DFT results

Cr2(CN2)3 (space group C2/m, No. 12) by r²SCAN → volume 11 A^3/atom
YMnNi4 (space group F-43m, No. 216) by r²SCAN → volume 14 A^3/atom
MoNi6Zn (space group Pmm2, No. 25) by r²SCAN → volume 11 A^3/atom
CdV2O4 (space group Fddd, No. 70) by r²SCAN → volume 12 A^3/atom [observed: CdV2O4 (Fd-3m): volume 11.74 Å³/atom (diffraction)]
TiMoP2 (space group P-6m2) by r²SCAN+rVV10 → volume 15 A^3/atom
CeMoIr4Si2 (space group Immm, No. 71) by r²SCAN → volume 16 A^3/atom
MnMo2O7 (space group P312) by r²SCAN+U → volume 19 A^3/atom
KLiPO3F (space group P6_3, No. 173) by HSE → volume 15 A^3/atom
ZrPb3 (space group Pm-3m, No. 221), NM calculation by r²SCAN → volume 27 A^3/atom
Be3P2 (space group P-4m2, No. 115) by r²SCAN → volume 13 A^3/atom
FeWCl6 (space group C2/c, No. 15) by r²SCAN+U+rVV10 → volume 24 A^3/atom
Co2InTeSe2 (space group I-4m2, No. 119) by r²SCAN → volume 25 A^3/atom
VCr2Si6 (space group Immm, No. 71) by GGA-PBE → volume 12 A^3/atom
S3O3F10 (space group P1) by r²SCAN+D4 → volume 13 A^3/atom
half-Heusler LiMgN, NM calculation by r²SCAN → volume 10 A^3/atom
CsFeO2 (space group Cc) by r²SCAN+U → volume 19 A^3/atom